Within r2SCAN, Sr₅Ge₃H (space group I4/mcm) is found to have a volume of 28.8 Å³/atom.
BaSc2Se4 (space group Pnma) was studied in HSE06, where its computed bandgap equals 1.79 eV.
Within r²SCAN+rVV10, Ba₇W₅O₂₁ (space group P3̄m1) is found to have a computed bandgap of 0.00 eV.
Within HSE06+D3, LiBiF6 (space group P-3) is found to have a volume of 13.0 Å³/atom. When LiBiF6 (R-3) is measured, the volume is 13.55 Å³/atom (diffraction).
Within r2SCAN, CaPt₃Al₂ (space group P6/mmm) is found to have a mass per unit volume of 10.67 g/cm3, an energy above the lowest-energy combination of other phases of 9 meV per atom, an energy of cohesion of 5.50 eV/atom and a density of states at the Fermi energy of 0.21 per eV per atom.
monoclinic NiP₂ was studied in r²SCAN+rVV10, where its mass per unit volume equals 4.60 g/cm3, its energy above the lowest-energy combination of other phases equals 32 meV per atom and its energy of cohesion equals 4.42 eV/atom. In the lab, it shows a density of 4.576 g/cm³ (x-ray).
Within r²SCAN+rVV10, Zr2TeS3 (space group P-3m1) is found to have a mass per unit volume of 4.42 g/cm3, an energy above the lowest-energy combination of other phases of 20 meV per atom and an energy of cohesion of 5.54 eV/atom.
Within r2SCAN, CuCo₂PtTe₆ (space group P3̄1m) is found to have a mass per unit volume of 8.55 g/cm3, an energy above the lowest-energy combination of other phases of 61 meV per atom, an energy of cohesion of 3.45 eV/atom and a density of states at the Fermi energy of 0.21 per eV per atom.
Y₄TeS₅ (space group C2) was studied in r²SCAN+rVV10, where its mass per unit volume equals 4.01 g/cm3, its energy above the lowest-energy combination of other phases equals 68 meV per atom and its energy of cohesion equals 5.76 eV/atom.
Within r²SCAN+rVV10, the (20-3) surface of Y4Mg4ON2Se5BrF (space group P-1) is found to have a surface energy of 0.75 J/m².
Within HSEsol, RbKNaTlF₆ (space group P1̄) is found to have a computed Eg (direct) of 5.76 eV, a computed Eg^SOC of 5.63 eV, a mass per unit volume of 4.43 g/cm3 and an energy above the lowest-energy combination of other phases of 37 meV per atom.
The point defect Fe_Co in ScTaCo₂Sb₂ (space group I4̄2d) was studied in r²SCAN, against HSE06's band edges, where its EA − EV equals 0.65 eV, its depth of the deepest CTL from the closest band edge equals 0.65 eV, its photon energy at the acceptor emission maximum equals 0.75 eV and its classical capture barrier equals 0.98 eV.
The point defect Rb_Sr in SrMgSbI (space group P3m1) was studied in r²SCAN, against HSE06's band edges, where its EA − EV equals 0.37 eV and its depth of the deepest CTL from the closest band edge equals 0.37 eV.
A neutral Se vacancy in PbSc2Se4 (space group Pnma) (Se-rich) was studied in r²SCAN+rVV10, where its formation energy E_f equals 3.57 eV.
The point defect Hᵢ in cubic BAs (space group F4̄3m) was studied in the study of a defect (r²SCAN+rVV10, against HSE06's band edges), where its ΔHf of the defect at EF = E_VBM + Eg/2 in its most favorable growth limit equals 3.06 eV.
The point defect Heᵢ in Y₃IrPd₃ (space group R3̄) was studied in r2SCAN (remark: in a cell of 14 atoms), where its binding energy (BE) of one additional He atom equals -1.95 eV and its volume occupied by a single inserted He atom equals 7.3 Å³.
Mg₃Ga₆Al₄Sn₃P₁₆ (space group P4̄3n) was studied in r2SCAN, where its shear modulus equals 43 GPa and its tensile modulus equals 109 GPa.
MgZnSeS (space group P3m1) was studied in HSE06, where its computed Eg (direct) equals 3.09 eV.
Within r2SCAN, Lu₈Si₈O₂₇ (space group P1) is found to have a volume of 12.8 Å³/atom.
Within r²SCAN+rVV10, Rb₄NaVWO₄F₈ (space group Cm) is found to have an E_form of -2.91 eV/atom.
Within r2SCAN, the (1-11) surface of Ga9As8N (space group P1) (remark: may be polar) is found to have a surface energy of 0.85 J/m².
Within r2SCAN, the (100) surface of Cu3TaSe2S2 (space group F-43m) is found to have a surface energy of 0.46 J/m².
The (312) surface of BaRh₂P₄ (space group I4/mmm) was studied in r2SCAN, where its work function equals 3.66 eV.
Within HSE06, Pb₆La₂HfSn₂Te₁₃ (space group P1̄) is found to have a computed bandgap of 1.44 eV.